Calculations on pyrochlore Tl<sub>2</sub>Pt<sub>2</sub>O<sub>7</sub> (start: r²SCAN, carriers: both) with G₀W₀@r²SCAN, with spin-orbit coupling where it matters, at 300 K yield a conduction-band density of states mass from G₀W₀ of 0.46 m₀ and a p-type DOS effective mass m<sub>d</sub>* at the G₀W₀ level of 1.39 m₀.
With DFT (r2SCAN), we obtain for NbAl (P4/mmm, No. 123) a crystallographic density D<sub>x</sub> of 5.96 g/cc, an energy relative to the most stable decomposition products of 54 meV per atom, an E<sub>coh</sub> per atom of 5.36 eV per atom and a Fermi-level density of states of 0.51 per eV per atom.
Calculations on Rb<sub>5</sub>AgP<sub>2</sub> (P6<sub>3</sub>/mmc, No. 194) (start: r²SCAN) with GW (G₀W₀@r²SCAN) yield a calculated band-gap energy of 1.05 eV.
Measurements on MoO3 (molybdite, orthorhombic, Pnma) find a density of 4.692 g/cm³ (294 K). Measurements on MoO3 (orthorhombic, Pnma) find a cohesive energy of 2136 kJ/mol (atomization energy at 0 K). Calculations on MoO<sub>3</sub> (molybdenum trioxide) (Cc, No. 9) with DFT (r2SCAN) yield a crystallographic density D<sub>x</sub> of 3.49 g/cc, an energy relative to the most stable decomposition products of 19 meV per atom and an E<sub>coh</sub> per atom of 5.59 eV per atom.
Calculations on KBa<sub>2</sub>IrO<sub>6</sub> (P2<sub>1</sub>/c, No. 14) with r²SCAN+rVV10 yield a formation energy per atom of -1.95 eV per atom.
With r²SCAN+rVV10, we obtain for CsRbTaVN<sub>4</sub> (I-4, No. 82) a crystallographic density D<sub>x</sub> of 5.60 g/cc, an energy relative to the most stable decomposition products of 21 meV per atom and an E<sub>coh</sub> per atom of 5.30 eV per atom.
With DFT (r2SCAN), we obtain for the (201) surface of Hf2Os4AlSb (P4/mmm) a surface energy σ of 2.74 J m⁻².
Calculations on Ba3PtZrSe3S3 (Cc) with DFT (r2SCAN) yield a formation energy per atom of -1.87 eV per atom.
With DFT (r2SCAN), we obtain for CaHf<sub>2</sub>ZrN<sub>4</sub> (P2/m, No. 10) a formation energy per atom of -1.86 eV per atom.
With r²SCAN+rVV10, we obtain for Li<sub>2</sub>Cu<sub>8</sub>Sn<sub>3</sub> (P-3m1, No. 164) a mean atomic volume of 14.3 Å³/atom.
With DFT (r2SCAN), we obtain for Cu<sub>5</sub>AlS<sub>4</sub> (I-4, No. 82) a formation energy per atom of -0.38 eV per atom.
With DFT (r2SCAN), we obtain for MnAuHg (I4mm, No. 107) a maximum atomic magnetic moment μ<sub>max</sub> of 4.31 μ_B, a magnetization of 0.96 T, a magnitude of the spin polarisation P at the Fermi energy of 22 % and an energy of the lowest non-ferromagnetic order relative to the ferromagnetic state of 48 meV per magnetic atom.
With DFT (r2SCAN), we obtain for a (20-21)-oriented surface of BePo (beryllium polonide) (P6<sub>3</sub>mc, No. 186) (remark: may be polar) a surface energy σ of 0.44 J m⁻².
Calculations on Ag<sub>15</sub>Al<sub>16</sub>SbTe<sub>8</sub>S<sub>24</sub> (P1, No. 1) (spin-unpolarized) with r²SCANh yield a formation energy per atom of -0.78 eV per atom.
With hybrid DFT (HSE06), we obtain for TiTeO<sub>5</sub> (P2<sub>1</sub>/c, No. 14) a calculated smallest valence-to-conduction band separation at the same k-point of 3.79 eV.
As measured, Fe2AlB2 (Cmmm) has a net moment of 0.48 μB/atom (at 2 K, by magnetometry, on a single crystal). With DFT (r2SCAN), we obtain for Fe<sub>2</sub>AlB<sub>2</sub> MAB phase a magnetic moment of 0.60 Bohr magnetons per atom.
Calculations on a sulfur vacancy (VS) in Cu<sub>2</sub>CdGe<sub>4</sub>S<sub>10</sub> (I-42d, No. 122) with the study of a defect in HSE06 (on r²SCAN's structures) yield a HSE06 acceptor ionisation energy of the defect, measured from the top of the valence band of 1.01 eV and a HSE06 energy separation between the deepest anion vacancy level and the nearer band edge of 1.07 eV.
Calculations on NaCaSb (P-62m, No. 189) with r²SCAN+rVV10 yield a magnetic moment of 0.00 Bohr magnetons per atom.
With DFT (r2SCAN), we obtain for CuGe<sub>2</sub>N<sub>3</sub> (Cmc2<sub>1</sub>, No. 36) a shear modulus of 79 GPa and a Young's modulus of elasticity of 199 GPa.
With r²SCAN+D4, we obtain for TeI (tellurium monoiodide) (P-3m1, No. 164) a magnetic moment of 0.00 Bohr magnetons per atom.
With r²SCAN+D4, we obtain for Pt<sub>2</sub>GaGeSe<sub>8</sub> (P2/m, No. 10) a shear modulus of 26 GPa and a Young's modulus of elasticity of 67 GPa.
Calculations on a (0001)-oriented surface of MgB<sub>36</sub>N<sub>36</sub> (P-3m1, No. 164) with r²SCAN+rVV10 yield a surface energy σ of 0.20 J m⁻².
With DFT (r2SCAN), we obtain for Rb<sub>2</sub>CdO<sub>2</sub> (P2<sub>1</sub>/c, No. 14) a shear modulus of 15 GPa and a Young's modulus of elasticity of 40 GPa.
Calculations on HfMoC2 (P63/mmc) with DFT (r2SCAN) yield a crystallographic density D<sub>x</sub> of 11.08 g/cc, an E<sub>coh</sub> per atom of 7.44 eV per atom and a Fermi-level density of states of 0.028 per eV per atom.